Calculated properties

Q: What does LAK give for half-Heusler HfPdSn?
A: The volume is 22.0 Å³ per atom.
In the lab, it shows a volume of 20.83 Å³/atom (diffraction).

Task: estimate the MS2 result for Mg3ZnO4 [P4/mmm, No. 123].
Answer: computed smallest direct gap 3.908 eV

Q: What does DFT (LDA) give for LuCoBN [P4/nmm, No. 129]?
A: The volume is 10.3 Å³ per atom.

Task: estimate the DFT (LDA) result for PtN2O2 [R-3m, No. 166] (at 3 GPa).
Answer: lowest optical phonon at the zone centre (negative if imaginary) 96.37 cm⁻¹

Q: What does rVV10 give for Zr2SnS5Te [P1, No. 1]?
A: The bulk modulus is 31 GPa.

Q: What does rev-vdW-DF2 give for SnBiSe3 [R-3]?
A: The lowest optical phonon at the zone centre (negative if imaginary) is 32.05 cm⁻¹.

Q: What does DFT-r2SCAN give for AgCr2BiCl8 [I422, No. 97] (remark: not the ground state; without LO-TO splitting)?
A: The highest zone-center phonon frequency is 305 cm⁻¹.

Task: estimate the optB86b-vdW result for FePt4 [C2/m, No. 12].
Answer: net magnetic moment 0.70 μB per atom

Task: estimate the DFT-PBEsol result for RbPbSbBr2Cl4 [C2, No. 5].
Answer: highest zone-centre vibration of the computed cell 228.7 cm⁻¹ and energy of mixing from RbPbSbCl6 and RbPbSbBr6 in the P312 structure -1.036 meV/atom

Task: estimate the DFT-r2SCAN result for SrCaBr4 [Cmmm].
Answer: volume 36.5 Å³ per atom

Q: What does PET-OMAD-S (machine-learned potential) give for elemental silicon [Ia-3, No. 206]?
A: The bulk modulus is 85 GPa.
Experiment gives it a bulk modulus of 117 GPa (Si-III (bc8), pressure derivative fixed at 5, compression).

Task: estimate the DFT-HSE06 result for Cs2YSbTe4 [P2/m].
Answer: computed smallest direct gap 1.832 eV

Task: estimate the LAK result for MoPt2-type WPt2 (at 4 GPa).
Answer: computed band gap 0.00 eV

Q: What does DFT-HSE06 give for Ra2LaRuO6 [Fm-3m, No. 225] (remark: not the ground state)?
A: The computed band gap is 2.15 eV.

Task: estimate the DFT-r2SCAN result for BaGa3Si [I4mm, No. 107].
Answer: resistivity times mean free path, ρλ (along c) 99.01 10⁻¹⁶ Ω m²

Q: What does DFT-PBEsol give for Cu3SbS4 [P-43m, No. 215] (-1.2% uniaxial strain along [111])?
A: The computed band gap is 0.00 eV.
When unstrained Cu3SbS4 (famatinite, I-42m) is measured, the band gap is 0.74 eV (298 K).

Q: What does DFT-HSE06 give for Ge2PtSe6 [C2/m, No. 12]?
A: The computed band gap is 0.89 eV.

Q: What does DFT (LDA) give for Ag2ZnF4 [I-4, No. 82]?
A: The volume is 19.3 Å³ per atom.

Task: estimate the GFN1-xTB (tight binding) result for InGa3P4 [P3m1].
Answer: lowest optical phonon at the zone centre (negative if imaginary) 47.25 cm⁻¹

Task: estimate the HISS+SOC result for CaZn3Se4 [R3m, No. 160].
Answer: computed smallest direct gap 2.569 eV

Task: estimate the DFT-PBEsol result for InBiTe2 [R-3m, No. 166].
Answer: shear modulus (Hill average) 23.57 GPa, Young's modulus (Hill average) 58.58 GPa, elastic constant C11 71.93 GPa, elastic constant C12 17.97 GPa, elastic constant C13 28.85 GPa and elastic constant C33 48.78 GPa

Q: What does DFT-HSE06 give for Ta3WCN3 [Pm, No. 6]?
A: The computed band gap is 0.00 eV.

Q: What does DFT-HSE06 give for Sn5SiO12 [Cm, No. 8]?
A: The mean electron effective mass is 0.34 electron masses.

Task: estimate the DFT-HSE06 result for cubic lanthanum aluminium oxide.
Answer: computed smallest direct gap 5.019 eV
In experiments on LaAlO3 (R-3c), the band gap is 5.6 eV (single crystal, optical measurement).